Simulation summary

VTi3 (space group Fm-3m) | DFT (PBEsol) (remark: doubtful) | DOS near E_F (about ±0.2 eV): 1.821 states/eV per atom | Fermi-surface average of v_F: 2.603 10⁵ m/s | near-E_F spin polarization: -13.90 % | largest atomic spin magnetic moment: 1.190 μ_B
tetragonal ZrAgCd₂ (space group No. 123) | DFT (r2SCAN) | DOS near E_F (about ±0.2 eV): 0.932 states/eV per atom | Fermi-surface average of v_F: 3.903 10⁵ m/s | free-carrier plasma energy averaged over all directions: 4.806 eV | Drude ħω_p (ab-plane component): 5.148 eV | ħω_p,c: 4.034 eV | directionally averaged resistivity–mean free path product: 9.817 10⁻¹⁶ Ω m²
MgCd3O4 (space group Pmmm) | WC | DOS near E_F (about ±0.2 eV): 0.087 states/eV per atom
tetragonal TaTi₂Mo₅ (space group No. 139) | r2SCAN+SOC | DOS near E_F (about ±0.2 eV): 0.928 states/eV per atom
tetragonal YAu₅As (space group No. 123), in the unit cell of YPt₅As | DFT (LDA) | DOS near E_F (about ±0.2 eV): 0.400 states/eV per atom
tetragonal Cu₃BiS₄ (space group No. 121), in the unit cell of Cu₃SbS₄ | r2SCAN+SOC | DOS near E_F (about ±0.2 eV): 0.541 states/eV per atom
tetragonal Ba₂SrCaAg (space group No. 123) | vdW-DF-cx | DOS near E_F (about ±0.2 eV): 0.737 states/eV per atom
rhombohedral Zr₂AuAl₃ (space group No. 166) | AM05 | DOS near E_F (about ±0.2 eV): 0.715 states/eV per atom
trigonal LaAu₂AgGa₂ (space group No. 164) | AM05 | DOS near E_F (about ±0.2 eV): 0.527 states/eV per atom
tetragonal TiPt₂ (space group No. 139) | DFT (PBEsol) | DOS near E_F (about ±0.2 eV): 0.761 states/eV per atom | Fermi-surface average of v_F: 2.909 10⁵ m/s | free-carrier plasma energy averaged over all directions: 4.598 eV | Drude ħω_p (ab-plane component): 5.167 eV | ħω_p,c: 3.166 eV | directionally averaged resistivity–mean free path product: 11.11 10⁻¹⁶ Ω m²
tetragonal Sr₂Fe₂OSe₂F₂ (space group No. 139), at p = 12 GPa | DFT (PBEsol) | DOS near E_F (about ±0.2 eV): 0.482 states/eV per atom | near-E_F spin polarization: -10.73 % | largest atomic spin magnetic moment: 2.020 μ_B
bcc Ta, applied [110]–[001] shear of +4.5% | DFT (PBEsol) | DOS near E_F (about ±0.2 eV): 1.362 states/eV per atom | Fermi-surface average of v_F: 5.916 10⁵ m/s | free-carrier plasma energy averaged over all directions: 9.092 eV | directionally averaged resistivity–mean free path product: 4.089 10⁻¹⁶ Ω m² | tangential stress: 3.623 GPa [experimental value: unstrained Ta (Im-3m): plasma energy 7.2 eV (295 K, Drude fit)]